## trigonal LaAl2Ge2 [P-3m1]
DFT-HSE06 results
calculated E_g: 0.00 eV
measured: band gap 0 eV (a metal, no gap)

## rhombohedral Be2Cd2HgS5 [R3m]
PET-OMat-S+D3(BJ) (machine-learned potential) results
bulk modulus: 65 GPa

## half-Heusler LiAlGe
DFT-r2SCAN results
volume per atom: 17.7 Å^3/atom
measured: volume 17.81 Å³/atom (293 K, diffraction)

## orthorhombic ordered Mg0.75Cd0.25O [Cmmm], under 15 GPa pressure
DD-r2SCANH results
calculated E_g: 5.83 eV

## monoclinic CsLiSnBr4Cl2 [C2]
DFT-r2SCAN results
E_form: -1.49 eV per atom

## In3GaAl2Sb6 [P3m1]
PET-MAD-S 1.6+D3(BJ) (machine-learned potential) results
remark: without LO-TO splitting
top zone-centre optical mode: 321 cm-1

## weberite-type La3TaO7 [Cmcm]
evGW0@r2SCAN results
calculated E_g: 5.73 eV
measured: band gap 4.6 eV (orthorhombic weberite)

## orthorhombic Hf2ZrIn3 [Cmmm]
rev-vdW-DF2 results
remark: doubtful: it includes the strain energy of another functional's geometry
E_form: -0.27 eV per atom

## orthorhombic BaCa2O3 [Immm]
r2SCAN+rVV10 results
remark: doubtful
hole effective mass (harmonic mean over directions): 0.853 m_e

## tetragonal BaMn2Sn2 [I4/mmm]
DFT-r2SCAN results
lattice parameter a: 4.752 Å
cell parameter along the c axis: 11.77 Å
density ρ: 6.055 g/cm3
average nearest-neighbour interatomic distance: 2.964 Å
minimum first-shell coordination distance d_min of Ba: 3.675 Å
distance from Ba to its farthest first-shell neighbor: 3.782 Å

## rhombohedral MnHfBr6 [R-3]
r2SCAN+rVV10 results
E_form: -1.64 eV per atom

## RbNaMg2P2 [P4mm]
DFT-PBEsol results
CBM effective mass: 0.19 m_e

## TaO [R-3m], at 16 GPa
HISS results
volume per atom: 10.3 Å^3/atom
measured: TaO (Fm-3m) at ambient pressure: volume 10.50 Å³/atom (diffraction)

## rhombohedral LaH2I [R-3m]
TASK results
calculated E_g: 3.34 eV

## orthorhombic ordered ScSb0.2P0.8 [Immm]
AM05 results
density of states within about 0.2 eV of the Fermi energy: 0.173 states/eV per atom

## rhombohedral SbN9 [R-3]
PET-OMat-S+D3(BJ) (machine-learned potential) results
volume per atom: 14.8 Å^3/atom

## rhombohedral CsLi2BiBr6 [R-3], (10-10) biaxial strain, ε = +1%
r2SCAN+D4 results
volume per atom: 37.2 Å^3/atom

## tetragonal ordered Sn0.25Si0.75S2 [P-4]
DFT-PBEsol results
volume per atom: 23.1 Å^3/atom

## HfSnS4 [C2/c]
rev-vdW-DF2 results
hole effective mass (harmonic mean over directions): 0.527 m_e

## tetragonal BaMg2Cu2 [I4/mmm]
DFT-PBEsol results
calculated E_g: 0.00 eV

## rhombohedral ScSb3Se6 [R3m]
r2SCAN+rVV10 results
calculated direct gap E_g,dir: 0.560 eV

## trigonal SrMgAg2Zn2 [P-3m1]
PET-OMAD-S (machine-learned potential) results
lowest Γ-point phonon frequency excluding acoustic modes (imaginary reported as negative): 62.72 cm-1

## orthorhombic Ga2AlP2As [Imm2], (010) biaxial strain, ε = +2%
HSE12 results
calculated direct gap E_g,dir: 2.556 eV

## orthorhombic Nb6Cu3Ag [Amm2]
DFT-PBEsol results
remark: doubtful: it relaxed to a cell whose proportions differ from the given one's by over 8%
bulk modulus: 174 GPa

## tetragonal WVGe [P4/nmm]
DFT-r2SCAN results
lattice parameter a: 3.576 Å
cell parameter along the c axis: 6.801 Å
density ρ: 11.74 g/cm3
average nearest-neighbour interatomic distance: 2.555 Å
W–neighbour distance averaged over the 5 closest atoms: 2.595 Å

## tetragonal BiTeO [I4/mmm]
DFT-PBEsol results
density ρ: 8.391 g/cm3
average nearest-neighbour interatomic distance: 2.494 Å
lattice parameter a: 4.077 Å
cell parameter along the c axis: 16.79 Å
mean distance between the Te site and its first-shell neighbors: 2.731 Å

## NiCN2 [P-6m2], at 4 GPa
DFT-HSE06 results
maximum spin magnetic moment on a single atom: 1.546 Bohr magnetons

## tetragonal Sr4Zn [I4/mmm]
DFT-r2SCAN results
E_form: -0.07 eV per atom

## rhombohedral Sc2AsTe [R-3m]
OFR2 results
volume per atom: 22.4 Å^3/atom

## tetragonal Ta2Mo [P4/nmm]
DFT-r2SCAN results
lowest Γ-point phonon frequency excluding acoustic modes (imaginary reported as negative): 73.72 cm-1

## rhombohedral Ag2SrSnCl6 [R3]
DD-RSH-CAM+SOC results
calculated E_g: 5.56 eV

## hexagonal Cs2AgAuTe2 [P-6m2], +1% [0001] uniaxial strain, lateral dimensions fixed
r2SCAN50 results
calculated E_g: 2.64 eV